{"formula": "W5Ti2", "sg": "C2/m", "xc": "EAM (force field)", "bulk modulus [GPa]": 228}
{"formula": "Ni2Co3", "sg": "P4/mmm", "xc": "PBEsol", "bulk modulus [GPa]": 240}
{"formula": "scheelite-type lead(II) tungstate", "experiment": "bulk modulus 64 GPa (single crystal, high-pressure single-crystal X-ray diffraction)", "xc": "PBEsol", "bulk modulus [GPa]": 75}
{"formula": "NiPt2CoMo4", "sg": "Amm2", "xc": "MACE-MPA-0 (machine-learned potential)", "bulk modulus [GPa]": 249}
{"formula": "Ga2Al5As4Bi3", "sg": "R3m", "case": "same cell size and shape as Ga2Al5P4Bi3", "xc": "r²SCAN", "bulk modulus [GPa]": 76}
{"formula": "IrCu5", "sg": "Amm2", "xc": "PET-OMat-S (machine-learned potential)", "bulk modulus [GPa]": 167}
{"formula": "Ru2MoNb3", "sg": "P4/mmm", "xc": "PBEsol", "bulk modulus [GPa]": 248}
{"formula": "GaAu2Cd", "sg": "P6_3/mmc", "xc": "SevenNet-l3i5 (machine-learned potential)", "bulk modulus [GPa]": 86}
{"formula": "Au3AgNb6", "sg": "Amm2", "xc": "PET-OMat-S (machine-learned potential)", "bulk modulus [GPa]": 157}
{"formula": "Ti6TeS", "sg": "Pm", "xc": "PET-OMat-S (machine-learned potential)", "bulk modulus [GPa]": 117}
{"formula": "BAlPSb", "sg": "P-4m2", "xc": "r²SCAN", "bulk modulus [GPa]": 89}
{"formula": "RuCo2CuAl4", "sg": "I4/mmm", "xc": "PET-OMat-S (machine-learned potential)", "bulk modulus [GPa]": 165}
{"formula": "In4Ga3As6Sb", "sg": "R3m", "xc": "SevenNet-l3i5 (machine-learned potential)", "bulk modulus [GPa]": 47}
{"formula": "AuTaF6", "sg": "P42/mcm", "case": "on the lattice of AgTaF6", "xc": "HSE06", "bulk modulus [GPa]": 34}
{"formula": "In3Sc6Cd2Mg", "sg": "C2/m", "xc": "r²SCAN", "bulk modulus [GPa]": 71}
{"formula": "Hf2TiO", "sg": "Cc", "case": "on the lattice of Hf2ZrO", "xc": "PBEsol", "bulk modulus [GPa]": 111}
{"formula": "Lu6O3N2", "sg": "C2/m", "xc": "SevenNet-l3i5 (machine-learned potential)", "bulk modulus [GPa]": 130}
{"formula": "W4CoRhAl6", "sg": "P-3m1", "xc": "PET-OMat-S (machine-learned potential)", "bulk modulus [GPa]": 186}
{"formula": "Bi8Ga3In5", "sg": "C2/m", "xc": "MACE-MPA-0 (machine-learned potential)", "bulk modulus [GPa]": 45}
{"formula": "Ti3HfSiC2", "sg": "Cmcm", "xc": "PBEsol", "bulk modulus [GPa]": 189}
{"formula": "ZnHgMgSe3", "sg": "Imm2", "xc": "SevenNet-l3i5+D3(BJ) (machine-learned potential)", "bulk modulus [GPa]": 51}
{"formula": "Ga2CuTe4", "sg": "I-42m", "case": "initialized in the I-42m phase", "xc": "PET-OMAD-S (machine-learned potential)", "bulk modulus [GPa]": 35}
{"formula": "Au2BaSiS3Se", "sg": "P1", "xc": "MACE-MPA-0 (machine-learned potential)", "bulk modulus [GPa]": 19}
{"formula": "zinc aluminate", "sg": "P-42m", "case": "same cell size and shape as CdAl2O4", "experiment": "unstrained ZnAl2O4 (gahnite, Fd-3m): bulk modulus 209 GPa (single crystal, adiabatic, natural crystal, ultrasonic)", "xc": "PBEsol", "bulk modulus [GPa]": 77}
{"formula": "CdTl2GeS4", "sg": "I-42m", "xc": "r²SCAN", "bulk modulus [GPa]": 32}
{"formula": "Ni3W", "sg": "Pm-3n", "xc": "HSE06", "bulk modulus [GPa]": 271}
{"formula": "Sc2SbAs", "sg": "R-3m", "xc": "r²SCAN", "bulk modulus [GPa]": 80}
{"formula": "AlWF6", "sg": "Fm-3m", "xc": "MACE-MPA-0 (machine-learned potential)", "bulk modulus [GPa]": 103}
{"formula": "Al2PAs", "sg": "Pmn2_1", "xc": "MACE-MPA-0 (machine-learned potential)", "bulk modulus [GPa]": 87}
{"formula": "VCo2PdN", "sg": "P4/mmm", "xc": "PET-OMat-S (machine-learned potential)", "bulk modulus [GPa]": 187}
{"formula": "Fe6TiGe4Si2", "sg": "P6/mmm", "xc": "PET-OMat-S (machine-learned potential)", "bulk modulus [GPa]": 145}
{"formula": "Au3Mo", "sg": "I4/mmm", "xc": "SevenNet-0 (machine-learned potential)", "bulk modulus [GPa]": 168}